First-principles data

Crystal	Symmetry	Case	Theory	Remark	Result	experiment
low-cristobalite AlPO4	C2221	-	r²SCAN	-	volume 14.7 Å³/atom	AlPO4 (P3121): volume 12.89 Å³/atom (diffraction)
Ni$_{2}$MgO$_{5}$	C222$_{1}$	-	r²SCAN	-	lattice constant a 3.693 Å; lattice constant b 10.58 Å; lattice constant c 10.31 Å	-
In$_{2}$AgAu$_{9}$	P4/mmm	Ag$_{Au}^{0}$ (site 3 of 4), 24-site supercell	LDA	-	density of states within about 0.4 eV of the Fermi level 0.311 states/eV per atom	-
AlGa$_{2}$BAs$_{4}$	R3m	(11-20) surface plane, film 7.7 angstroms in thickness	LDA	-	electron affinity 4.24 eV	-
BiPd$_{6}$Ti	P4/mmm	Va$_{Pd}^{0}$ (next to 8 Pd and 4 Ti), 32-site supercell, all Δμ = 0 relative to the elemental phases	PBEsol	-	defect formation energy 2.03 eV	-
Mo$_{4}$TiS$_{8}$Se$_{2}$	Cm	-	HSE06+D3(BJ)	doubtful: it includes the strain energy of another functional's geometry	energy of formation -1.03 eV/atom	-
Al$_{3}$CuAg$_{4}$	P2/m	(110) surface plane, film 9.8 angstroms in thickness	N12	-	work function 4.25 eV	-
baddeleyite titanium(IV) oxide	-	Fe$_{Ti}$, sublattice concentration 1/16	r2SCAN50	-	theoretical widest gap near the Fermi level 4.263 eV; theoretical gap between filled and empty levels 4.263 eV; net spin moment of the cell 4 μB; largest spin moment on one atom 3.902 μB	undoped TiO2 (phase not stated): band gap 3.2 eV
NbNaKOF$_{5}$	P4/nmm	(100) surface plane, film 8.9 angstroms in thickness	r²SCAN	-	electron affinity 3.76 eV	-
In$_{2}$Zn$_{2}$AgNaS$_{6}$	Pm	-	MVS	-	hole mass (harmonic mean over directions) 0.788 m_e	-
gadolinium orthotantalate	P2/c	Ti$_{Ta}$, dopant: Ti, 25%	PBEsol+SOC	doubtful	net spin moment of the cell 26.82 μB; largest spin moment on one atom 6.723 μB; largest orbital moment on one atom, in size 0.007 μB	-
tetragonal Rb₄KF₅	I4/m	-	LDA	doubtful	hole mass (harmonic mean over directions) 2.847 m_e	-
AlCo$_{2}$Si	-	film, in (110) orientation,, ~8 Å thick, indexed on the ordered crystal's axes, outermost Al replaced by Ga	HISS	-	density of states within about 0.2 eV of the Fermi level 0.253 states/eV per atom; spin polarisation near the Fermi level 13.63 %; largest spin moment on one atom 1.139 μB	-
Ti2C	I41/amd	Gd substituting for Ti, 1 in 16	r²SCAN	-	density of states within about 0.4 eV of the Fermi level 0.523 states/eV per atom; spin polarisation near the Fermi level -0.20 %; net spin moment of the cell 7.483 μB; largest spin moment on one atom 6.892 μB	-
Pd3Sn	I4/mmm	(100) surface, 4.1 Å film	HSEsol	doubtful: it includes the strain energy of another functional's geometry	surface energy 1.54 J/m2	-
L12 Pt$_{3}$Ti	Pm-3m	Bi$_{Pt}$, sublattice concentration 1/24	HSE06	-	substitution energy 4.25 eV	-
1T-niobium(IV) selenide	-	substitutional vanadium on the niobium site, sublattice concentration 1/9	HSE06+D3(BJ)	doubtful	net spin moment of the cell 1.635 μB	-
Pd$_{2}$CuBaO$_{4}$	Ama2	-	MACE-MPA-0 (machine-learned potential)	-	transverse speed of sound in a polycrystal 2.742 km/s; elastic Debye temperature 384.5 K	-
Ir$_{4}$FeRu$_{4}$	I4/mmm	-	PBEsol	-	density of states within about 0.2 eV of the Fermi level 0.934 states/eV per atom; spin polarisation near the Fermi level -10.54 %; largest spin moment on one atom 1.965 μB	-
SnZn$_{2}$Mg$_{3}$	P4/mmm	(110) surface plane, film 11.7 angstroms in thickness	r²SCAN	-	density of states within about 0.2 eV of the Fermi level 0.365 states/eV per atom	-
In$_{4}$PtSr	Cmcm	(110) surface plane, film 13.2 angstroms in thickness	PBEsol	-	surface energy 0.88 J/m2	-
TiPd8	I4/mmm	(001) surface, 3.9 Å film	BLYP	doubtful	density of states within about 0.2 eV of the Fermi level 1.052 states/eV per atom	-
Mg$_{2}$SrBa$_{3}$Si$_{4}$O$_{14}$	Cm	-	mBJ	doubtful	hole mass (harmonic mean over directions) 4.629 m_e	-
AlCu$_{3}$	P6$_{3}$/mmc	-	r²SCAN	-	lattice constant a 5.155 Å; lattice constant c 4.190 Å	-